{"compound": "Ti5Si", "space_group": "R32", "method": "r2SCAN", "shear modulus [GPa]": 51.8, "Young's modulus [GPa]": 137, "Poisson ratio": 0.32, "density [g/cm³]": 4.58, "hydrostatic bulk modulus [GPa]": 128, "universal anisotropy index": 2.0}
{"compound": "Pu₂SnCl₈", "space_group": "C2/m, no. 12", "method": "r²SCAN+rVV10", "electrons per atom (filled shells, Cl 3p)": 5.3, "band centre from the valence band top (filled shells, Cl 3p) [eV]": -3.51}
{"compound": "C₆H₁₀FNO₄", "space_group": "P1̄, no. 2", "method": "r²SCAN+rVV10", "volume [Å³ per atom]": 8.6, "lab value": "volume 9.07 Å³/atom (120 K, diffraction)"}
{"compound": "Cu₂FeGaO₄", "space_group": "P3̄m1, no. 164", "method": "r²SCAN+U", "mean spins with what they induce (Fe) [μB]": 5}
{"compound": "Na₂Ta₃S₈", "space_group": "C2/m, no. 12", "method": "r2SCAN", "energy of formation [eV per atom]": -1.20}
{"compound": "Hf₂N", "space_group": "I4₁/amd, no. 141", "method": "r2SCAN", "nearest neighbours (Hf–N) [Å]": 2.22}
{"compound": "LaPd₂In₅", "space_group": "Immm, no. 71", "method": "r2SCAN", "plasma frequency [eV]": 4.52, "rms Fermi velocity [×10⁵ m/s]": 7.05, "resistivity times mean free path [×10⁻¹⁶ Ω m²]": 18.4, "lowest plasma frequency [eV]": 3.87, "highest plasma frequency [eV]": 4.92, "resistivity times mean free path along best axis [×10⁻¹⁶ Ω m²]": 16.3}
{"compound": "Pt₃CuBe₂", "space_group": "P4/mmm, no. 123", "method": "r2SCAN", "energy of formation [eV per atom]": -0.61}